Simulation summary

Calculations on SrRhPdO6 (space group P312) with N12 yield a cell volume per atom of 13.7 Å³ per atom.

Calculations on AgMnInTe3 (space group Cm) (spins parallel) with r2SCAN yield a cell volume per atom of 33.3 Å³ per atom.

With LDA, we obtain for xenon (space group Fm-3m, no. 225) a cell volume per atom of 50.1 Å³ per atom.

Calculations on Mg4Zr3TiO12 (space group P4/mmm, no. 123) (under 2 GPa) with PET-OMAD-S (machine-learned potential) yield a cell volume per atom of 12.8 Å³ per atom.

With r2SCAN+SOC, we obtain for Zr3O (space group R-3c, no. 167) (+0.75% uniaxial deformation along [11-20]) a cell volume per atom of 18.0 Å³ per atom. When unstrained Zr3O (R-3c) is measured, the volume is 17.83 Å³/atom (diffraction).

Calculations on Ga6AlAsSb6 (space group R3m, no. 160) (under 4 GPa) with PET-OMAD-S (machine-learned potential) yield a cell volume per atom of 25.9 Å³ per atom.

Calculations on InLiO (space group Pmmm, no. 47) (under 2.5 GPa) with PBEsol yield a cell volume per atom of 12.8 Å³ per atom.

Calculations on PdSiTe (space group Pca21, no. 29) (under biaxial strain of +1% in the (100) plane) with PBEsol yield a cell volume per atom of 19.9 Å³ per atom.

With r2SCAN, we obtain for Ag2CdSnSe4 (space group Ama2, no. 40) a cell volume per atom of 28.3 Å³ per atom.

Calculations on PtCu (space group Pm-3m) with CHGNet 0.3.0 (machine-learned potential) yield a cell volume per atom of 13.8 Å³ per atom.

With PBEsol, we obtain for Y2BiO2 (space group I4/mmm, no. 139) a cell volume per atom of 19.6 Å³ per atom.

Calculations on In5GaAs2Sb4 (space group Cm, no. 8) (under biaxial strain of +1% in the (010) plane) with r2SCAN yield a cell volume per atom of 32.3 Å³ per atom.